- Mo₆PtAl (Pm3̄), under uniaxial strain of +3% in the [110] direction: PET-OMat-S (machine-learned potential) average volume per atom 15.7 Å^3/atom
- Sr₂ZrRuO₆ (I4/m): MACE-MPA-0 (machine-learned potential) average volume per atom 13.5 Å^3/atom
- As2AlB3N6 (P3m1), at 8 GPa: DFT-PBE theoretical band gap 0.00 eV
- YInGa₂Al₂P₆ (Cm), under biaxial strain of -2.4% in the (010) plane: HSE06@PBE theoretical E_g (direct) 1.931 eV
- Ti₃Nb₂N₅ (Immm), +2% biaxial (001) strain at constant perpendicular cell length: DFT-r2SCAN mean density of states in a window of roughly ±0.2 eV centred on E_F 0.478 states/eV per atom, average in-plane stress (σ_xx + σ_yy)/2 (tensile > 0) 12.79 GPa
- Ag₃Mo (Fm3̄m): DFT-PBE (remark: not the ground state) lowest ω_opt(Γ) (< 0 if imaginary) 123.4 cm⁻¹
- GeSi6C7 (R3m), at 3 GPa: vdW-DF-cx mean density of states in a window of roughly ±0.4 eV centred on E_F 0.204 states/eV per atom
- GeSi₂O₆ (C222), under biaxial strain of -0.8% in the (010) plane: PET-OMAD-S (machine-learned potential) average volume per atom 14.6 Å^3/atom
- NaNbO3 (Amm2): SevenNet-l3i5 (machine-learned potential) average volume per atom 13.1 Å^3/atom; vs expt.: NaNbO3 (Pbcm): volume 11.92 Å³/atom (diffraction)
- MgZnO2 (Pm): HSE06@PBE theoretical E_g (direct) 3.442 eV; vs expt.: MgZnO2 (alloy, P63mc): band gap 4.5 eV (film)
- B2 CoAl (Pm-3m), -0.5% biaxial strain in the (001) plane: DFT (LDA) (remark: without LO-TO splitting) ω_max(Γ) 354 cm⁻¹
- cubic perovskite SrZrO₃, at 7.5 GPa: DFT-PBE (remark: doubtful) hole effective mass m_h* harmonically averaged over directions 1.241 m_e
- Fe3IrPtNi (P4mm): DFT-PBEsol (remark: not the ground state) average volume per atom 12.6 Å^3/atom
- rutile TiO₂: DFT-PBE relative energy vs. the P3121 polymorph -22.50 meV atom⁻¹
- Sb₂Se₃ (C2/m): r2SCAN+D3(BJ) (remark: doubtful: it includes the strain energy of another functional's geometry) ΔE_f -0.25 eV per atom; vs expt.: Sb2Se3 (phase not stated): formation enthalpy -0.2757 eV/atom (298.15 K, derived from enthalpy of mixing at 935 K, liquid mixing calorimetry)
- orthorhombic MgSiN₂, under biaxial strain of +1.6% in the (001) plane: PBEsol+D3 hole effective mass m_h* harmonically averaged over directions 1.341 m_e
- ordered InP₀.₆As₀.₄ (Cm), under uniaxial strain of -1.5% in the [001] direction: DFT-PBEsol (remark: doubtful: the gap is so narrow that the bands may be crossed or inverted) theoretical band gap 0.09 eV; vs expt.: InP0.6As0.4 (alloy, F-43m): band gap 0.93 eV (film, 4 K, photoluminescence)
- ZnGeN₂ (R3m): MACE-MPA-0 (machine-learned potential) lowest ω_opt(Γ) (< 0 if imaginary) 117.8 cm⁻¹
- In₂AlN₃ (Cmc2₁): DFT-PBE average volume per atom 14.0 Å^3/atom
- NiAl2 (P-3m1), +1% biaxial strain in the (0001) plane: DFT-PBEsol (remark: doubtful) average v_F 5.799 10⁵ m/s
- TiV₃O₆ (R3): PET-OMat-S (machine-learned potential) lowest ω_opt(Γ) (< 0 if imaginary) 205.3 cm⁻¹
- ordered Sn₀.₅Si₀.₅O₂ (P2): DFT-PBE (remark: without LO-TO splitting) ω_max(Γ) 1039 cm⁻¹
- WNb (Cmmm): PET-OMat-S (machine-learned potential) K_0 230 GPa
- ordered AlP₀.₆As₀.₄ (I4̄m2): PET-MAD-S 1.6 (machine-learned potential) C44 57.99 GPa, ν_H 0.250, estimated Vickers hardness (empirical correlation) 6.686 GPa, polycrystalline P-wave velocity 6.746 km s⁻¹, transverse acoustic velocity v_T in polycrystalline form 3.893 km s⁻¹, elastic Debye temperature θ_D 463.0 K